Within HSE06@PBE, ordered MgSn$_{0.5}$Si$_{0.5}$N$_{2}$ (I$\bar{4}$) (+3% (100) biaxial strain) is found to have a calculated direct band gap of 3.342 eV.
Within GW (G0W0 from PBEsol), HfZr3O8 (P-4m2) is found to have a calculated direct band gap of 5.819 eV.
Experiment gives Hf3N4 (I-43d) a band gap of 1.8 eV (cubic Th3P4 type, nearly direct; spectroscopy combined with theory, soft X-ray spectroscopy). Th3P4-type Hf$_{3}$N$_{4}$ was studied in LDA, where its calculated direct band gap equals 0.876 eV.
CaCdF$_{4}$ (P4/mmm) (-1.6% (100) biaxial strain) was studied in HSE06, where its calculated direct band gap equals 6.430 eV.
Experimentally, CsCl (CsCl type, Pm-3m) has a band gap of 8.3 eV (mostly low-temperature values). rocksalt CsCl (Fm$\bar{3}$m) was studied in HSE06@PBE, where its calculated direct band gap equals 6.204 eV.
Within r2SCAN0, Li$_{3}$GaAs$_{2}$Mo$_{2}$O$_{14}$ (P$\bar{1}$) is found to have a calculated direct band gap of 5.424 eV.
GaInBN$_{3}$ (P3m1) was studied in HSE06, where its calculated direct band gap equals 1.810 eV.
Within AM05, PbAl$_{2}$TiO$_{6}$ (I$\bar{4}$2m) (pressure: 5 GPa) is found to have a calculated direct band gap of 1.426 eV.
Experimentally, WMoS2Se2 (alloy, P63/mmc) has an optical gap of 1.74 eV (nanostructure, UV-Vis absorbance). WMoS2Se2 (Pm) (-3% biaxial strain in the (001) plane) was studied in GFN1-xTB (tight binding) (remark: doubtful: it relaxed to a cell whose proportions differ from the given one's by over 8%), where its calculated direct band gap equals 1.469 eV.
Within PBE, Zr3Si3N8 (Pm) (on the lattice of Ge3Si3N8) is found to have a calculated direct band gap of 1.991 eV.
As measured, MgZnO2 (alloy, P63mc) has a band gap of 4.5 eV (film). MgZnO2 (P3m1) (-1% biaxial strain in the (0001) plane) was studied in PW91, where its calculated direct band gap equals 1.699 eV.
ordered In$_{0.75}$Ga$_{0.25}$N (Pm) was studied in PBE (remark: doubtful: the gap is so narrow that the bands may be crossed or inverted), where its calculated direct band gap equals 0.056 eV.